DFT results

| Compound | Space group | Case | Theory | Remark | Result | observed |
|---|---|---|---|---|---|---|
| yttrium orthoaluminate | R3 | neutral Al antisite on the Y site (Al_Y) (site 1 of 2), 40-atom host supercell | DFT-PBE | - | average outward displacement of the defect's nearest neighbors -0.199 Å; maximum displacement of a host atom from its unrelaxed position 0.240 Å | - |
| CdZn2STe2 | Cm | neutral Te vacancy (next to 1 Cd and 3 Zn), 36-atom cell | HSE06@PBE | - | theoretical largest gap near EF 1.783 eV; theoretical HOMO-LUMO energy gap ΔEHL 1.783 eV | - |
| Sn | Cmce | (001) surface, 9.7 Å film | DFT-PBEsol | doubtful | electronic DOS in a window of about ±0.2 eV centered on the Fermi energy 0.553 states/eV per atom | - |
| Hf3S4Se2 | Cm | isolated sheet, 1 ML | PBE+D3(BJ) | - | EA 5.05 eV | - |
| Ca6N2SbAs | Fm-3m | - | PET-OMat-S+D3(BJ) (machine-learned potential) | - | atomic volume 21.5 Å³ per atom | - |
| PtAu3 | C2/m | (0 1 0)-oriented surface, 8.5 Å thick film | DFT-PBE | - | electronic DOS in a window of about ±0.2 eV centered on the Fermi energy 0.467 states/eV per atom | - |
| zinc silicon nitride | R3m | - | PET-MAD-S 1.6 (machine-learned potential) | - | minimum optical phonon frequency ω_min at the Γ point (imaginary modes negative) 181.5 cm-1 | - |
| Cd2TeSe | P-4m2 | - | DFT-PBE | - | D_calc 5.426 g/cm³; mean nearest-neighbour distance 2.747 Å; Se–neighbour distance averaged over the 4 closest atoms 2.715 Å; Te–neighbour distance averaged over the 4 closest atoms 2.843 Å | - |
| Ti2SiGe | P-6m2 | - | DFT-PBEsol | - | B0 117 GPa | - |
| CoNiSi2 | P21 | (0 0 1)-oriented surface, 4.4 Å thick film | PET-OMat-S (machine-learned potential) | - | surface energy per unit area 1.27 J/m² | - |
| GaBSb2 | R3m | (11-20)-oriented surface, 6.0 Å thick film | SevenNet-0 (machine-learned potential) | - | surface energy per unit area 0.28 J/m² | - |
| AuPS4 | I-4 | - | DFT-PBE | - | atomic volume 24.0 Å³ per atom | AuPS4 (P-1): volume 26.50 Å³/atom (diffraction) |
| CoNiCu2 | Pmm2 | - | DFT (LDA) | - | electronic DOS in a window of about ±0.4 eV centered on the Fermi energy 0.962 states/eV per atom; spin polarization near the Fermi level -44.99 %; highest spin magnetic moment among all atomic sites 1.615 μ_B | - |
| ZrO2 | Pnma | - | PBE0@PBE | - | theoretical minimum vertical band gap 6.995 eV | ZrO2 (monoclinic, P21/c): smallest direct gap 5.3 eV (electron energy loss spectroscopy) |
| YSc2N3 | Immm | - | SevenNet-0 (machine-learned potential) | without LO-TO splitting | highest Γ-point phonon frequency 547 cm-1 | - |
| palladium diarsenide | C2/c | Pt on the Pd site (Pt_Pd), 1 out of 18 | DFT-HSE06 | - | theoretical largest gap near EF 1.030 eV; theoretical HOMO-LUMO energy gap ΔEHL 1.030 eV | - |
| GaAlB2N4 | P3m1 | (11-20)-oriented surface, 5.8 Å thick film | DFT-PBE | - | EA 3.07 eV | - |
| TaNbCN | Pm | neutral Ta vacancy (V_Ta) (site 1 of 3), 24-atom simulation cell, with respect to the elemental phases | DFT-PBEsol | - | defect formation energy 2.94 eV | - |
| magnesium silicon nitride | P3m1 | C on the N site (C_N) (3-fold site), 1 out of 18 | AM05 | doubtful: the moment doesn't fit the electron count, so bands are partly filled on this k-mesh | total magnetic moment per cell 0.776 μ_B; highest spin magnetic moment among all atomic sites 0.079 μ_B | - |
| L12 Ni3Pt | Pm-3m | (1 1 1)-oriented surface, 6.3 Å thick film | DFT-PBE | - | mean nearest-neighbour distance 2.541 Å; vertical distance between the film's topmost and bottommost nuclei 4.207 Å; minimum interatomic distance 2.526 Å | - |
| BaSrZr2O6 | I-42m | - | DFT-PBEsol | - | electron effective mass 0.69 m_0 | - |
| calcium metavanadate | C2/m | (1 1 0)-oriented surface, 3.5 Å thick film | DFT-PBEsol | - | EA 4.47 eV | - |
| CoPdAs | Pnma | (0 1 0)-oriented surface, 7.4 Å thick film | DFT-PBE | - | mean nearest-neighbour distance 2.381 Å; vertical distance between the film's topmost and bottommost nuclei 5.750 Å; minimum interatomic distance 2.286 Å | - |
| SnSi2Ge3 | I-4m2 | (1 0 0)-oriented surface, 4.1-Å-thick slab passivated with hydrogen | DFT-PBEsol | - | VBM depth below vacuum 4.67 eV | - |